ScBiFe<sub>2</sub>O<sub>6</sub> (R3) by PBE → lattice constant a 5.416 Å, lattice constant c 14.08 Å
CaZn<sub>2</sub>P<sub>2</sub> (C2/m) by PET-OMat-S (machine-learned potential) → volume 19 Å³ per atom; vs expt.: CaZn2P2 (P-3m1): volume = 19.31 Å³/atom (diffraction)
InGa<sub>3</sub>P<sub>2</sub>As<sub>2</sub> (P1) by r2SCAN → theoretical band gap 1.3 eV
Ta<sub>3</sub>Al<sub>5</sub> (P4/mmm) by r²SCAN+rVV10 → density of states within about 0.4 eV of the Fermi level 0.393 states/eV per atom
Mo2CSi (Pmn21), (100) surface, 6.0 Å film by r2SCAN → mean distance to the nearest neighbour 2.089 Å, distance between the film's outermost nuclei 4.753 Å, shortest distance between two atoms 1.900 Å
HfSSe (R3m), nanosheet, thickness 1 layer by PBE0@PBE → theoretical band gap 2.3 eV
TiNiSi<sub>2</sub> (Pmm2), indium replacing silicon (In<sub>Si</sub>) (site 1 of 2), 1 out of 16 by RPBE → density of states within about 0.4 eV of the Fermi level 0.539 states/eV per atom
FeNi (Pm-3m) by LDA → theoretical band gap 0.0 eV